DFT results

Within DFT-PBEsol, Y-site Lu (Lu_Y) in SrYIr4 (F-43m) (substituted fraction x = 1/4) is found to have an electronic DOS in a window of about ±0.4 eV centered on the Fermi energy of 0.778 states/eV per atom. Within DFT (r2SCAN), Au4SiGeO6 (P1) (remark: doubtful) is found to have a hole conductivity effective mass (directional harmonic mean) of 1.687 m_0. Within hybrid DFT (HSE06), ordered Mg0.4Zn0.6Te (I-4m2) is found to have a calculated smallest direct gap of 2.411 eV. Within hybrid DFT (HSE06), Ti4C3S (P63/mmc) is found to have an E_form of -1.22 eV atom⁻¹. Within DFT (r2SCAN), a neutral Hf vacancy (V_Hf) in Hf3Ni4Si2 (P31m) (27-atom host supercell, chemical potentials taken from the elemental phases) is found to have an E_f of 3.71 eV. Neutral Al on the Co site (Al_Co) in CoAl2 (P4/mmm) (24-atom simulation cell) was studied in hybrid DFT (HSE06), where its electronic DOS in a window of about ±0.4 eV centered on the Fermi energy equals 0.351 states/eV per atom. Al-site Ga (Ga_Al) (next to 6 Al, 4 Fe and 4 Ni) in Fe2NiAl3 (P4/mmm) (substituted fraction x = 1/12) was studied in hybrid DFT (HSE06), where its electronic DOS in a window of about ±0.4 eV centered on the Fermi energy equals 0.223 states/eV per atom, its spin polarization P close to the Fermi level equals -13.74 %, its net magnetic moment of the simulation cell (spin only) equals 3.981 μB and its highest spin magnetic moment among all atomic sites equals 0.765 μB. Within DFT (r2SCAN), Ca4AsP7 (Cm) is found to have a crystal density of 3.034 g/cm³, an average nearest-neighbor distance of 2.503 angstrom, a unit-cell edge length a of 8.178 angstrom, a cell parameter along the b axis of 7.413 angstrom, a c of 8.542 angstrom and an angle between the a and c axes of the conventional cell of 107.1 degrees. Within r2SCAN+rVV10, V5CoPt4(110) (P4/mmm) (5.6 Å thin film) is found to have an electronic DOS in a window of about ±0.2 eV centered on the Fermi energy of 1.066 states/eV per atom. Sb-site P (P_Sb) in In3Ga3As5Sb (Pmm2) (substituted fraction x = 1/4) was studied in HISS, where its calculated largest energy gap near the Fermi level equals 0.910 eV and its calculated electronic gap between occupied and empty levels equals 0.910 eV. Within AM05, the neutral Li interstitial (Li_i) in Cs4Au2AsBi (Amm2) (32-atom host supercell, chemical potentials taken from the elemental phases) (remark: doubtful: it includes the strain energy of another functional's geometry) is found to have an E_f of 0.85 eV. Measurements on undoped Hg3AsS4Br (P63mc) find a band gap of 2.43 eV (optical absorption). Within DFT (r2SCAN), Hg-site Tl (Tl_Hg) in Hg3AsS4Br (P63mc) (substituted fraction x = 1/12) is found to have a calculated largest energy gap near the Fermi level of 0.697 eV and a calculated electronic gap between occupied and empty levels of 0.000 eV. A (010) film of Tl4InI5 (about 10 Å thick, with Ag for the outermost In) was studied in hybrid DFT (HSE06), where its E_vac − E_VBM equals 5.41 eV. Within HISS, Hf5Co4Zn(110) (P4/mmm) (8.9 Å thin film) (remark: doubtful: it includes the strain energy of another functional's geometry) is found to have a specific surface energy of 2.35 J m⁻². Within HISS, CrCoPt2 (P4/mmm) is found to have an electronic DOS in a window of about ±0.4 eV centered on the Fermi energy of 0.463 states/eV per atom, a spin polarization P close to the Fermi level of 27.13 % and a highest spin magnetic moment among all atomic sites of 3.614 μB. Within EAM (force field), PtNi6 (R-3m) is found to have a Hill-averaged shear modulus G_H of 71.96 GPa, a Young's modulus (Voigt–Reuss–Hill average) of 190.3 GPa, a C11 of 297.8 GPa, a C12 of 133.5 GPa, a C13 of 110.3 GPa and a C33 of 305.8 GPa. Within r2SCAN+D3(BJ)-ATM, IrIn3(001) (Cmcm) (8.7 Å thin film) is found to have a specific surface energy of 1.05 J m⁻². A neutral S vacancy (V_S) (site 2 of 3) in NbW3S3Se5 (Pm) (24-atom simulation cell) was studied in r2SCAN+SOC, where its electronic DOS in a window of about ±0.4 eV centered on the Fermi energy equals 0.303 states/eV per atom. Within DFT (r2SCAN), KSrBi(10-10) (P63/mmc) (10.2 Å thin film) is found to have a work function φ of 3.57 eV. Within hybrid DFT (HSE06), L21 NbRu2Al is found to have an electronic DOS in a window of about ±0.4 eV centered on the Fermi energy of 0.026 states/eV per atom. Within r2SCAN+SOC, Y2ZnIn(110) (P4/mmm) (12.7 Å thin film) is found to have a work function φ of 3.72 eV. NiRhF6 (P312) was studied in HLE17, where its highest spin magnetic moment among all atomic sites equals 1.727 μB. A sheet of InSbTe3 (Pnma) (1 layer) was studied in r2SCAN+D3(BJ), where its hole conductivity effective mass (directional harmonic mean) equals 0.353 m_0. Within hybrid DFT (HSE06), Cs2Ca2H2ClF3 (Fmmm) is found to have an E_form of -2.31 eV atom⁻¹. Pb2CdSe2Te (Immm) was studied in MACE-MPA-0 (machine-learned potential), where its average volume per atom equals 29.6 Å3/atom. Na-site K (K_Na) (next to 3 As, 1 Li and 2 Na) in Cs2Na3LiAs2 (Pm) (substituted fraction x = 1/12) was studied in hybrid DFT (HSE06), where its substitutional energy equals 0.35 eV. Within rMS-RPBEl, YZrP2(10-10) (R-3m) (5.5 Å thin film) is found to have an electronic DOS in a window of about ±0.2 eV centered on the Fermi energy of 0.761 states/eV per atom. Within r2SCAN+D3(BJ)-ATM, Sb substituting for Zn (next to 4 Te) in Zn5SSe2Te2 (I-4m2) (1 in 15) is found to have a substitutional energy of 3.41 eV. Sr-site Ca (Ca_Sr) in Sr2Ir3CuGa4 (P-4m2) (with 25% calcium) was studied in DFT-PBEsol, where its electronic DOS in a window of about ±0.4 eV centered on the Fermi energy equals 0.465 states/eV per atom. MgNiSi(010) (Pnma) (7.9 Å thin film) was studied in DFT-PBEsol, where its electronic DOS in a window of about ±0.2 eV centered on the Fermi energy equals 0.453 states/eV per atom. Hf-site W (W_Hf) in full-Heusler HfNi2Sn (substituted fraction x = 1/8) was studied in PET-MAD-S 1.6 (machine-learned potential), where its substitutional energy equals 2.98 eV. A neutral Y-on-Zn antisite in Y2Co2Zn (P4/mbm) (30-atom cell) was studied in vdW-DF-C09, where its electronic DOS in a window of about ±0.4 eV centered on the Fermi energy equals 0.924 states/eV per atom.